CeCu2Si2 (I4/mmm)
functional: DFT-HSE06
V/N: 17 A^3/atom
measured: volume = 16.59 Å³/atom (198 K, diffraction)

B1 strontium selenide
functional: r2SCAN+rVV10, at 300 K with vibrations
V/N: 31 A^3/atom
measured: volume = 30.23 Å³/atom (diffraction)

osbornite (titanium mononitride)
functional: LAK
V/N: 10 A^3/atom
measured: volume = 9.49 Å³/atom (diffraction)

orthorhombic osmium diboride
functional: vdW-DF3-opt2
V/N: 9 A^3/atom
measured: volume = 9.14 Å³/atom (diffraction)

CsCl-type NiGa
functional: HSEsol
V/N: 12 A^3/atom
measured: volume = 12.09 Å³/atom (diffraction)

perovskite yttrium orthoferrite
functional: revTPSS
V/N: 11 A^3/atom
measured: volume = 11.19 Å³/atom (diffraction)

Magnéli phase tetravanadium heptoxide
functional: HSE06+D3
V/N: 10 A^3/atom
measured: volume = 10.04 Å³/atom (diffraction)

Re3B (Cmcm)
functional: BLYP
V/N: 13 A^3/atom
measured: volume = 12.21 Å³/atom (diffraction)

α-cadmium arsenide (I4_1/acd)
functional: r2SCAN+rVV10
V/N: 26 A^3/atom
measured: volume = 25.36 Å³/atom (100 K, diffraction)

Sc2Al (P6_3/mmc)
functional: rev-vdW-DF2
V/N: 21 A^3/atom

K3B6O10Br (R3m)
functional: DFT (LDA)
V/N: 12 A^3/atom
measured: volume = 13.08 Å³/atom (293 K, diffraction)

ThRh3 (Pm-3m)
functional: DFT-PBEsol
V/N: 17 A^3/atom
measured: volume = 17.73 Å³/atom (diffraction)

rock-salt thulium monotelluride, 4f states included as valence states
functional: RPBE
V/N: 33 A^3/atom
measured: volume = 27.67 Å³/atom (diffraction)

pyrite-type silicon diphosphide
functional: r2SCAN+D3
V/N: 15 A^3/atom
measured: volume = 15.36 Å³/atom (diffraction)

PbFCl-type strontium fluoride chloride
functional: r2SCAN+rVV10
V/N: 19 A^3/atom
measured: volume = 19.74 Å³/atom (diffraction)

rhombohedral BiI3 (R-3)
functional: DFT-r2SCAN
V/N: 46 A^3/atom
measured: volume = 42.23 Å³/atom (diffraction)